Simulation summary

WTiS2Se2 in P-6m2 / PBE+D3(BJ) / mass per unit volume: 6.581 g cm⁻³ / mean nearest-neighbour distance: 2.477 Å / a: 3.271 Å / c: 12.36 Å / mean Ti-site bond distance (CN = 6): 2.520 Å
tetragonal BaYCu₂O₅ in P4/mmm, #123, biaxially strained by -2.25% in the (001) plane, cell otherwise fixed / DFT-PBE / density of states within about 0.2 eV of the Fermi energy: 0.475 states/eV per atom / average of the two in-plane principal stresses (tension taken as positive): -9.720 GPa
monoclinic Zr₅Te₂Se₂ in C2/m, #12 / DFT (LDA) / volume: 22 Å³ per atom
monoclinic TiWNi₂Si₄ in P2/m, #10, pressurized to 8 GPa / DFT-PBEsol / calculated band gap: 0.0 eV
tetragonal Li₂BiSbO₆ in P4/m, #83, pressurized to 6 GPa / DFT-PBE / dilatation ΔV/V: -4.523 %
o-P₂O₅ / DFT-PBEsol / volume: 13 Å³ per atom; vs experimental value: volume = 12.45 Å³/atom (diffraction)
orthorhombic Si₅C₃Ge₂ in Imm2, #44, uniaxial [001] strain of +3% / DFT-PBE / volume: 14 Å³ per atom
rhombohedral Ge₂Si₃ in R3̄m, #166, (112̄0)-plane biaxial strain: +1.5% / GFN1-xTB (tight binding) / calculated band gap: 0.3 eV
ZrS₂, two-dimensional crystal, uniaxial strain of +2.4% in the sheet plane, transverse to the shortest primitive vector / DFT (LDA) / strain energy per atom: 5.273 meV atom⁻¹ / uniaxial stress as force per unit width (positive for tension): 1.866 N/m
h-BN in P6₃/mmc, #194 / PBE0 / calculated smallest valence-to-conduction band gap at the same k-point: 5.566 eV; vs experimental value: BN (hexagonal (layered), P63/mmc): smallest direct gap = 6.42 eV (film, 300 K, photocurrent excitation spectroscopy)
orthorhombic GeSi₂ in Imma, #74, pressurized to 3 GPa / PBE0@PBE / calculated smallest valence-to-conduction band gap at the same k-point: 2.139 eV
tetragonal Sr₂ZrSnO₆ in I4/m, #87, (100)-plane biaxial strain: +0.75% / rigid-ion Morse (force field) / volume: 14 Å³ per atom
Na2Te in Fm-3m / DFT-HSE06 / calculated band gap: 3.0 eV
monoclinic Zn₂SeTe in Pm, #6 / Stillinger-Weber (force field) / volume: 26 Å³ per atom
GeSnO3 in Pm-3m, on the lattice of GeTiO3 / DFT-PBEsol / Voigt–Reuss–Hill shear modulus: 102.3 GPa / VRH-averaged elastic modulus E: 274.3 GPa / stiffness matrix element C11: 535.8 GPa / stiffness matrix element C12: 162.4 GPa / stiffness matrix element C44: 66.76 GPa
RbFe2S3 in Cmcm / MACE-MPA-0 (machine-learned potential) / volume: 22 Å³ per atom; vs experimental value: volume = 23.52 Å³/atom (diffraction)
orthorhombic Na₂FeO₄ in Cmcm, #63, biaxially strained by -2.4% in the (001) plane, cell otherwise fixed / DFT-PBE / lowest zone-center optical phonon frequency (negative if imaginary): -48.21 1/cm
tetragonal Ge₅STe₄ in I4/mmm, #139, pressurized to 4 GPa / DFT-PBEsol / volume: 23 Å³ per atom
CsCl-type ZrCo / PET-OMat-S (machine-learned potential) (remark: without LO-TO splitting) / highest Γ-point phonon frequency: 175 1/cm
NbTiSe2Te2 in P3m1 / rev-vdW-DF2 / mass per unit volume: 6.206 g cm⁻³ / mean nearest-neighbour distance: 2.656 Å / a: 3.577 Å / c: 13.38 Å / mean Nb-site bond distance (CN = 6): 2.712 Å
trigonal In₂PSb in P3m1, #156 / DFT (LDA) (remark: doubtful) / stiffness matrix element C44: 20.62 GPa / polycrystalline Poisson's ratio ν (Hill average): 0.306 / calculated Vickers hardness (empirical relation): 3.697 GPa / polycrystalline longitudinal sound velocity: 4.013 km s⁻¹ / polycrystalline shear wave velocity: 2.120 km s⁻¹ / Debye temperature from elastic wave velocities: 229.3 K
monoclinic GdZnAs in P2₁/m, #11 / PBE+U / max. atomic spin moment m_s: 6.970 μB
monoclinic TiWAl₂Co₂ in Pm, #6 / PET-OMat-S (machine-learned potential) / B_0: 167 GPa
MgI2 in R-3m, +1.5% biaxial strain in the (0001) plane / HSEsol / calculated band gap: 4.0 eV